{"formula": "tetragonal InNi₂U₂", "sg": "P4/mbm", "xc": "PET-OMat-S (machine-learned potential)", "volume [Å³/atom]": 19.3}
{"formula": "NbW6Al", "sg": "C2/m", "xc": "r2SCAN+SOC", "volume [Å³/atom]": 16.0}
{"formula": "TiS3", "sg": "P21/m", "case": "Re substituting for Ti, 1 in 8", "expt.": "undoped TiS3 (P21/m): band gap = 1.0 eV", "xc": "DFT-LDA", "theoretical widest gap near the Fermi level [eV]": 0.432, "theoretical gap between filled and empty levels [eV]": 0.000}
{"formula": "orthorhombic Sn₃Ge₂", "sg": "F222", "case": "antimony on the tin site (Sb_Sn) (site 2 of 3), site fraction 1/18", "xc": "GGA-PBEsol", "substitution energy [eV]": 0.46}
{"formula": "orthorhombic Ni₆Pt₅Mn", "sg": "Cmmm", "xc": "PET-OMat-S (machine-learned potential)", "remark": "without LO-TO splitting", "top optical phonon [cm-1]": 242}
{"formula": "trigonal Pt₂Si", "sg": "P31m", "xc": "DFT-LDA", "density of states within about 0.4 eV of the Fermi level [states/eV per atom]": 0.217}
{"formula": "rhombohedral TiW₂Si₂C₅", "sg": "R3m", "case": "boron on the carbon site (B_C) (site 3 of 5), site fraction 1/20", "xc": "r²SCAN", "lattice constant a [Å]": 3.155, "lattice constant c [Å]": 41.62, "mean distance from the doped site to its 4 nearest neighbours [Å]": 2.083, "change in volume per atom [%]": 0.670}
{"formula": "LaSeO3F", "sg": "P-1", "case": "(100) surface, 9.2 Å film", "xc": "r2SCAN+D3(BJ)-ATM", "electron affinity [eV]": 2.45}
{"formula": "Ti6CuGa2", "sg": "P-62m", "xc": "DFT-LDA", "remark": "doubtful: it includes the strain energy of another functional's geometry", "energy of formation [eV/atom]": -0.27}
{"formula": "chalcopyrite CuAlS2", "sg": "I-42d", "case": "Sb substituting for Al, 1 in 8", "xc": "MACE-MPA-0 (machine-learned potential)", "substitution energy [eV]": 3.35}
{"formula": "monoclinic PtTi₂ZrSi₄", "sg": "Pm", "case": "silver on the platinum site (Ag_Pt), site fraction 1/4", "xc": "r2SCAN+rVV10", "remark": "doubtful: it includes the strain energy of another functional's geometry", "substitution energy [eV]": 1.40}
{"formula": "6H-FeBaO₃", "sg": "P6₃/mmc", "xc": "mBEEF", "remark": "doubtful: it includes the strain energy of another functional's geometry", "energy of formation [eV/atom]": -2.23}
{"formula": "tetragonal Ru₂MnTa₃", "sg": "P4/mmm", "case": "(110) facet, 8.6 Å thick film", "xc": "r2SCAN+rVV10", "surface energy [J/m2]": 2.97}
{"formula": "monoclinic Sn₁₀Ca₃Sr₃", "sg": "C2", "xc": "r²SCAN", "volume [Å³/atom]": 30.2}
{"formula": "4H-ZnS", "case": "bromine on the sulfur site (Br_S) (site 1 of 2), site fraction 1/16", "expt.": "undoped ZnS (4H, P63mc): band gap = 3.85 eV", "xc": "HSE", "theoretical widest gap near the Fermi level [eV]": 3.038, "theoretical gap between filled and empty levels [eV]": 0.000}
{"formula": "cubic SnTiSr₂O₆", "sg": "Fm3̄m", "xc": "AM05", "shear modulus (Hill average) [GPa]": 103.8, "Young's modulus (Hill average) [GPa]": 257.9, "Poisson's ratio (Hill average)": 0.242, "longitudinal speed of sound in a polycrystal [km/s]": 7.326, "transverse speed of sound in a polycrystal [km/s]": 4.271, "elastic Debye temperature [K]": 603.3}